First-principles data

With r2SCANh, we obtain for Na2CdGe2S6 in Cc (on the r2SCAN structure) a computed energy band gap of 3.43 eV.

Calculations on SbF3 in Ama2, no. 40 with DFT (PBE) yield a computed energy band gap of 4.48 eV. Measurements on it find an optical gap of 4.3 eV (UV-vis-NIR absorption edge).

With HSEsol, we obtain for CsCuS6 in P-1, no. 2 a computed energy band gap of 2.03 eV. Measurements on it find a band gap of 2.2 eV.

Calculations on claudetite (As2O3) in P21/c (on the r2SCAN+rVV10 structure) with G0W0@PBE yield a computed energy band gap of 5.72 eV. When As2O3 (P21/c) is measured, the band gap is 4.0 eV (monoclinic).

With PBE0, we obtain for antifluorite Li2Te in Fm-3m, no. 225 a computed energy band gap of 3.83 eV.

With PBE0, we obtain for LaB6 in Pm-3m, no. 221 a computed energy band gap of 0.00 eV.

Calculations on CaNb2O6 in Pbcn, no. 60 (r2SCAN-optimized structure) with B3LYP yield a computed energy band gap of 5.65 eV.

Calculations on bismoclite (BiOCl) (structure relaxed with r2SCAN+rVV10) with G0W0@r2SCAN, plus r2SCAN's shift by spin-orbit coupling yield a computed energy band gap of 3.69 eV. Experimentally, it has a band gap of 3.2 eV (tetragonal).

Calculations on LBO (LiB3O5) (r2SCAN-optimized structure) with G0W0@r2SCAN yield a computed energy band gap of 10.01 eV. Measurements on it find an optical gap of 8.0 eV (single crystal, absorption edge at 155 nm).

Calculations on CeWO4Cl in Pc, no. 7 with revPBE+D3 (remark: D3 may have made this false) yield a computed energy band gap of 0.14 eV.

With optB86b-vdW, we obtain for CsSbS2 in P21/c, no. 14 a computed energy band gap of 1.74 eV.

Calculations on argyrodite Ag8GeS6 (r2SCAN-optimized structure) with mTASK yield a computed energy band gap of 1.61 eV. Measurements on Ag8GeS6 (Pna21) find a band gap of 1.39 eV (single crystal, photocurrent quantum yield spectra).

Calculations on tetragonal BiOI with optB88-vdW yield a computed energy band gap of 1.47 eV. Experimentally, it has a band gap of 1.76 eV (indirect).

With G0W0@r2SCAN, we obtain for NaH3Se2O6 in P21/c, no. 14 (r2SCAN-optimized structure) a computed energy band gap of 7.33 eV. Measurements on NaH3Se2O6 (P21/c) find an optical gap of 4.95 eV (α, single crystal, 293 K, optical absorption edge).

Calculations on wurtzite MgTe in P63mc (on the r2SCAN+rVV10 structure) with HISS yield a computed energy band gap of 3.77 eV. Experiment gives it a band gap of 3.49 eV (β, wurtzite, direct).

With HSEsol, we obtain for PdSe in P42/mbc, no. 135 a computed energy band gap of 0.94 eV. In experiments on PdSe (B34, P42/m), the band gap is 0.2 eV (polycrystal, thermal gap, n-type).

Calculations on orthorhombic YFeO3 in Pnma (on the r2SCAN+U structure) with r2SCAN0 yield a computed energy band gap of 5.13 eV. Experiment gives it a band gap of 2.6 eV (n-type).

With SCAN, we obtain for Sr2Bi2O5 in Pnma a computed energy band gap of 2.43 eV.

With B3LYP, we obtain for H4B2O4 in P21/c, no. 14 (remark: it relaxed far from the starting structure) a computed energy band gap of 7.00 eV.

Calculations on monoclinic GeP in C2/m with HSE06+D3 yield a computed energy band gap of 0.71 eV. Experiment gives it a band gap of 0.9 eV.

Calculations on KSi2P3 in C2/c, no. 15 (r2SCAN-optimized structure) with an optimally tuned hybrid yield a computed energy band gap of 1.96 eV.

Calculations on Pb3O4 in P42/mbc, no. 135 with HSE06, corrected for spin-orbit coupling yield a computed energy band gap of 2.11 eV. Experimentally, it has a band gap of 2.25 eV (red lead).

Calculations on CaMn2O4 in Pbcm, no. 57 with HSEsol yield a computed energy band gap of 3.76 eV.

With BEEF-vdW, we obtain for 1T-SnSe2 a computed energy band gap of 0.72 eV. Experimentally, SnSe2 (P-3m1) has a band gap of 1.2 eV (300 K, optical absorption).